Calculated properties

[phonons alone in PBEsol, at 300 K] ordered Ba0.5Ca0.5Au (#59): electron MFP at room temperature = 9.4 nm
[r²SCAN+rVV10] rock-salt zirconium monoarsenide: V/N = 20.2 Å^3/atom; vs observed: ZrAs (P63/mmc): volume = 20.16 Å³/atom (diffraction)
[r²SCAN] K2Ba2O3 (#199): V/N = 20.6 Å^3/atom
[r²SCAN] titanium monoboride (#63): V/N = 10.6 Å^3/atom; vs observed: TiB (Pnma): volume = 10.67 Å³/atom (diffraction)
[r²SCAN] monoclinic zinc orthoborate: V/N = 11.1 Å^3/atom; vs observed: volume = 11.16 Å³/atom (diffraction)
[r²SCAN] SrZn3O4 (#121): CBM effective mass = 0.28 m₀
[HSE06] MgMoO4 (Cmcm): theoretical smallest direct gap = 5.47 eV; vs observed: MgMoO4 (C2/m): optical gap = 4.97 eV (the energy at which the edge's Urbach tails converge, from 100 to 500 K, by optical absorption, on a single crystal)
[at 0 K, the Pockels tensor] layered cesium antimony iodide: largest clamped electro-optic coefficient = 0.00 pm/V, n³r^S/ε in the optimum orientation (ε ∥ applied field) = 0.00 pm/V, maximum clamped electro-optic figure of merit n³r = 0.00 pm/V
[r²SCAN] LiW2O6 (Immm): ΔHf = -2.33 eV atom⁻¹
[PBE] Ca2AgGa (#225): net magnetic moment μ = 0.00 μ_B/atom
[r²SCAN] FeIr (#221): rms Fermi velocity = 3.05 10⁵ m/s
[HSE06] lithium tetrafluoroborate (#88): theoretical smallest direct gap = 11.23 eV